Formula; Symmetry; System; Method; Remark; Result; experiment
CuEuTeF; P4/nmm, No. 129; -; r²SCAN; -; "largest atomic moment 6.76 μB; magnetisation 1.01 T; lead of parallel spins over the best other order 0.0 meV per magnetic atom"; -
Be₃CuNa₂P₃; P6₃/mmc, No. 194; -; r2SCAN+rVV10; -; volume 15.2 Å³/atom; -
RuRhO₄; P2₁/c, No. 14; -; r²SCAN; -; magnetic moment 0.00 μB/atom; -
cesium tetraiodocadmate; I4̄2m, No. 121; -; r2SCAN+rVV10, under hydrostatic pressure; -; bulk modulus under hydrostatic pressure 9 GPa; -
Er₄Ba₃O₉; R3, No. 146; -; HSE; 4f levels left out; calculated band gap 5.16 eV; -
MgCsP; P4/nmm, No. 129; gap: HSE06, wavelength: 589, thickness: 500; an independent-particle absorption spectrum (r2SCAN+rVV10, shifted to HSE06's gap); -; "calculated height of the onset of absorption above the band gap 0.25 eV; spread of the onset of absorption between polarisations 0.94 eV; absorption coefficient at 589 nm 0.23 per μm; limiting solar efficiency of a film 500 nm thick 13.2 %; refractive index at 589 nm 2.73; birefringence at 589 nm 0.092"; -
K₂PH₂; Cm, No. 8; -; r²SCAN; -; calculated band gap 1.87 eV; -
scheelite-type terbium chromate(V); -; bands: r2scan; r²SCAN; -; "width W of the frontier d bands 0.87 eV; strongest hopping in the frontier d bands 0.075 eV; dimensions in which the strong hoppings join the ions 3; spread of the frontier d orbitals' levels 0.20 eV"; -
Heusler ScCu2In; Fm-3m; (331) surface; r²SCAN; -; surface energy 1.54 J/m2; -
Al₂H₃P₃O₁₂; P1, No. 1; -; DD-r2SCANH; -; calculated band gap 10.62 eV; -
antimony(III) oxyfluoride; P2₁2₁2₁, No. 19; -; r²SCAN; -; calculated band gap 4.16 eV; -
AcLiS₂; R3̄m, No. 166; -; r2SCAN+rVV10; -; formation energy -2.04 eV/atom; -
CuFeO2; P41; -; r²SCAN; -; formation energy -1.14 eV/atom; CuFeO2 (α): formation enthalpy -513 kJ/mol (298 K)
lithium molybdate; C2, No. 5; -; r²SCAN; -; formation energy -2.29 eV/atom; Li2MoO4 (R-3): formation enthalpy -1520 kJ/mol, or -2.251 eV/atom (298.15 K, National Bureau of Standards evaluation of thermochemical measurements)
Ca2ThI6; P3m1; -; HSE; -; calculated least direct gap 1.00 eV; -
EuSiF6; R-3; -; r2SCAN+rVV10; the magnetic order is undecided; "largest atomic moment 6.80 μB; magnetisation 0.79 T; lead of parallel spins over the best other order 0.0 meV per magnetic atom"; -
Li2BaSrH6; Fm-3m; -; HSE; -; calculated least direct gap 3.06 eV; -
FeCoO₃; R3c, No. 161; -; r2SCAN+U; -; volume 9.3 Å³/atom; -
W₄UC₄; I4/m, No. 87; -; GGA-PBE; -; magnetic moment 0.12 μB/atom; -
Ti4B2O3; P-3m1; -; GGA-PBE; -; calculated band gap 0.00 eV; -
Y2Au4InSn; R-3m; -; r²SCAN; -; magnetic moment 0.00 μB/atom; -
Pb2SnF6; P21; -; GGA-PBEsol; -; calculated least direct gap 3.52 eV; -
Cs3MgBr5; I4/mcm; -; r2SCAN+rVV10; -; magnetic moment 0.00 μB/atom; -
NaGe₂N₃; Cmc2₁, No. 36; -; r²SCAN; -; "density 4.78 g/cm³; cohesive energy 4.21 eV/atom"; -
MnK₂Se₂; Ibam, No. 72; -; HSE; -; "calculated least direct gap 3.25 eV; density 3.14 g/cm³"; -
Ca₂FeC₂N₂; C2/m, No. 12; -; r²SCAN; the magnetic order is undecided; "largest atomic moment 1.98 μB; magnetisation 0.21 T; size of the spin polarisation at Fermi level 10 %; lead of parallel spins over the best other order 4 meV per magnetic atom"; -
NdMg; Pm-3m; -; r²SCAN; -; formation energy -0.12 eV/atom; -
Ba₂Cs₃SbBr₄; R3̄m, No. 166; -; r²SCAN; -; "density 4.00 g/cm³; energy above competing phases 11 meV/atom; cohesive energy 3.33 eV/atom"; -
PH₅Cl₄; Cc, No. 9; -; r2SCAN+D4; -; formation energy -0.52 eV/atom; -
aluminum arsenate; I4₁md, No. 109; -; r²SCAN; -; volume 9.0 Å³/atom; AlAsO4 (P3121): volume 13.63 Å³/atom (293 K, diffraction)
Zn₃Ni; Fm3̄m, No. 225; -; r²SCAN; -; volume 12.6 Å³/atom; -
iron(II) perrhenate; C2/m, No. 12; -; r2SCAN+U; -; formation energy -1.84 eV/atom; -